First-principles data

Compound & Space group & System & Theory & Result & expt. \\
\hline
Na3As-type potassium arsenide & - & - & DFT (PBE) & a-axis lattice constant 5.865 angstrom; lattice parameter c 10.38 angstrom; mass density 2.064 g/cm³; mean nearest-neighbor separation 3.400 angstrom & a = 5.794 Å (Na3As type), density = 2.14 g/cm³ \\
orthorhombic tridymite (silica) & No. 20 & (001)-plane biaxial strain: -0.75% & DFT (PBEsol) & a-axis lattice constant 4.962 angstrom; unit-cell parameter b 8.815 angstrom; lattice parameter c 8.314 angstrom; mass density 2.195 g/cm³; mean nearest-neighbor separation 1.615 angstrom; d_min(Si–first shell) 1.610 angstrom & SiO2 (C2221): a = 5.034, b = 8.755, c = 8.212 Å (diffraction, on the paper's own axes); unstrained SiO2 (α-tridymite, C2221): density = 2.26 g/cm³ \\